[PBEsol] KScHf2O6 (P4/mmm): volume = 13.0 Å³ per atom
[PBEsol] Ba2ZrPbO6 (P4/mmm), -1.5% axial strain in the [001] direction: volume = 15.0 Å³ per atom
[MACE-MPA-0 (machine-learned potential)] ZnSiO3 (Ibam): volume = 14.5 Å³ per atom; vs measured: ZnSiO3 (C2/c): volume = 11.05 Å³/atom (diffraction)
[PBE] In2AlN3 (Cmc21): volume = 14.0 Å³ per atom